First-principles data

| formula | space group | case | theory | remark | result | experimental value |
|---|---|---|---|---|---|---|
| WP | P-6m2 | +1.5% biaxial strain in the (0001) plane | PBE | - | density of states within about 0.2 eV of the Fermi level 0.415 states/eV per atom; mean Fermi velocity 6.391 10⁵ m/s; energy relative to the unstrained cell 7.997 meV/atom; mean in-plane stress, positive in tension 5.598 GPa | - |
| AuLiGa | F-43m | - | MACE-MPA-0 (machine-learned potential) | - | shear modulus (Hill average) 4.78 GPa; Young's modulus (Hill average) 13.87 GPa; elastic constant C11 56.97 GPa; elastic constant C12 42.05 GPa; elastic constant C44 3.52 GPa; Poisson's ratio (Hill average) 0.451 | - |
| Ba3HfTi2O9 | Cmmm | +1% uniaxial strain along [100] | PBE | - | lattice constant a 5.832 Å; lattice constant b 17.29 Å; lattice constant c 4.098 Å; density 6.674 g/cm³; mean distance to the nearest neighbour 2.180 Å; shortest distance from Hf to its first shell of neighbours 2.049 Å | - |
| monoclinic Ti<sub>3</sub>W<sub>9</sub>Al<sub>4</sub> | C2 | - | EAM (force field) | - | lowest optical phonon at the zone centre (negative if imaginary) 69.62 cm⁻¹ | - |
| orthorhombic BaCaTi<sub>2</sub>O<sub>6</sub> | Imm2 | - | PBE | - | volume 12.7 Å³ per atom | - |
| monoclinic TaVS<sub>5</sub> | P2<sub>1</sub>/m | - | LDA | - | hole mass (harmonic mean over directions) 1.061 m_e | - |
| W2MnFe | P4/mmm | - | PET-OMat-S (machine-learned potential) | without LO-TO splitting | top optical phonon 174 cm⁻¹ | - |
| rhombohedral ScGa<sub>3</sub>O<sub>6</sub> | R3 | - | MACE-MPA-0 (machine-learned potential) | - | bulk modulus 181 GPa | - |
| HfV2O6 | C222 | -3% biaxial strain in the (100) plane | r2SCAN | - | density of states within about 0.2 eV of the Fermi level 0.179 states/eV per atom; spin polarisation near the Fermi level 100 %; largest spin moment on one atom 0.991 μB | - |
| trigonal Cd<sub>2</sub>STe | P3m1 | +1% biaxial strain in the (0001) plane | Stillinger-Weber (force field) | without LO-TO splitting | top optical phonon 343 cm⁻¹ | - |
| tetragonal Ag<sub>3</sub>In<sub>4</sub> | I4/mmm | - | WC | - | density of states within about 0.2 eV of the Fermi level 0.323 states/eV per atom | - |
| orthorhombic SnGe | Pmma | +1.5% shear strain between [100] and [010] | PW91 | doubtful | density of states within about 0.2 eV of the Fermi level 0.120 states/eV per atom | - |
| AuMnSn | F-43m | - | PBE | - | volume 21.5 Å³ per atom | - |
| orthorhombic HfZr<sub>3</sub>O<sub>8</sub> | Amm2 | -2% biaxial strain in the (001) plane | SevenNet-0 (machine-learned potential) | - | volume 11.3 Å³ per atom | - |
| cubic CdF<sub>2</sub> | - | - | LDA+U | - | shear modulus (Hill average) 36.23 GPa; Young's modulus (Hill average) 99.31 GPa; elastic constant C11 203.7 GPa; elastic constant C12 89.64 GPa; elastic constant C44 26.52 GPa | shear modulus = 32.62 GPa (fluorite, 295 K, Hill average of single-crystal constants, ultrasonic pulse), C11 = 184 GPa (fluorite, single crystal, 295 K), C12 = 67 GPa (cubic), C44 = 21.8 GPa |
| cubic Na<sub>3</sub>Cd | Fm-3m | - | PET-OMat-S (machine-learned potential) | - | energy of formation -0.06 eV per atom | - |